First-principles data

When SnHfO4 [Cmmm] is calculated with DFT-PBEsol, the bulk modulus is 209 GPa.

We ran PET-OMat-S (machine-learned potential) on Al3GaLi2 [No. 47] and found that its bulk modulus is 45 GPa.

We ran SevenNet-l3i5 (machine-learned potential) on Zr2NO [No. 166] and found that its bulk modulus is 226 GPa.

We ran DFT (LDA) on PdLi [No. 221] (constrained to the MgPd lattice) and found that its bulk modulus is 27 GPa.

We ran DFT-PBE on α-quartz SiO2 [P3221] and found that its bulk modulus is 31 GPa. As measured, SiO2 (P3221) has a bulk modulus of 36.5 GPa (quartz).

We ran PET-OMat-S (machine-learned potential) on TaVC2 [P4/mmm] and found that its bulk modulus is 299 GPa.

We ran PET-OMAD-S (machine-learned potential) on TaNbN2 [P-6m2] and found that its bulk modulus is 306 GPa.

When monoclinic InSe is calculated with r2SCAN+D3(BJ)-ATM (remark: doubtful: it relaxed to a cell whose proportions differ from the given one's by over 8%), the bulk modulus is 28 GPa. When it is measured, the bulk modulus is 44 GPa (equation-of-state fit).

When V3RuO8 [No. 65] is calculated with CHGNet 0.3.0 (machine-learned potential) (remark: doubtful: it relaxed to a cell whose proportions differ from the given one's by over 8%), the bulk modulus is 185 GPa.

When Zr2S3Se [No. 156] is calculated with GFN1-xTB (tight binding) (remark: doubtful: it relaxed to a cell whose proportions differ from the given one's by over 8%), the bulk modulus is 52 GPa.

When Fe3Co2Ni [P4/mmm] is calculated with DFT (LDA), the bulk modulus is 241 GPa.

We ran DFT (LDA) on AlGaAs2 [No. 160] (constrained to the GaAlP2 lattice) and found that its bulk modulus is 113 GPa.

We ran PET-OMat-S (machine-learned potential) on Ta5P6 [P63/mcm] and found that its bulk modulus is 103 GPa.

We ran SevenNet-l3i5 (machine-learned potential) on PdCoFe2 [No. 123] (remark: doubtful: it relaxed to a cell whose proportions differ from the given one's by over 8%) and found that its bulk modulus is 148 GPa.

We ran DFT (LDA) on FeSi-type RuSi and found that its bulk modulus is 237 GPa.

When fcc Fe [Fm-3m] is calculated with PET-OMat-S (machine-learned potential) (remark: not the ground state), the bulk modulus is 106 GPa. As measured, Fe (Fm-3m) has a bulk modulus of 127 GPa (fcc, zero-pressure term of linear pressure fit, synchrotron X-ray diffraction).

We ran DFT-r2SCAN on SnCo2Zr [No. 225] (constrained to the TiCo2Sn lattice) and found that its bulk modulus is 249 GPa.

We ran DFT-PBEsol on beta-ZrBaP2O8 and found that its bulk modulus is 70 GPa.

When In3GaAl2N6 [P3m1] (P3m1 order with 12% unlike pairs) is calculated with PET-OMat-S (machine-learned potential), the bulk modulus is 144 GPa.

When AlGa5N6 [No. 8] is calculated with PET-OMAD-S (machine-learned potential), the bulk modulus is 185 GPa.

When ZnSiN2 [No. 160] is calculated with DFT (LDA), the bulk modulus is 200 GPa.

When AlGaInAs3 [No. 156] is calculated with PET-OMat-S (machine-learned potential), the bulk modulus is 57 GPa.

When chalcopyrite MgGeAs2 is calculated with MACE-MPA-0 (machine-learned potential), the bulk modulus is 56 GPa.

When Pb2SnGe [P-4m2] is calculated with DFT-r2SCAN, the bulk modulus is 38 GPa.

When L12 Rh3Ta is calculated with PET-MAD-S 1.6 (machine-learned potential), the bulk modulus is 240 GPa.

We ran DFT (LDA) on Ni [No. 139] and found that its bulk modulus is 289 GPa. When Ni (Fm-3m) is measured, the bulk modulus is 187.6 GPa (0 K).

When BiCs2SbTe4 [No. 12] is calculated with PET-MAD-S 1.6 (machine-learned potential), the bulk modulus is 25 GPa.

We ran PBE+D3(BJ)-ATM on Sc3GaN4 [P4/mmm] and found that its bulk modulus is 206 GPa.

When Mg3Cd3S5Se [No. 25] is calculated with DFT-PBEsol, the bulk modulus is 79 GPa.

We ran DFT-PBEsol on Tl3Na [No. 221] and found that its bulk modulus is 30 GPa.

We ran GFN1-xTB (tight binding) on B1 GeC and found that its bulk modulus is 164 GPa.

When TiFeTe [F-43m] is calculated with DFT-PBE, the bulk modulus is 145 GPa.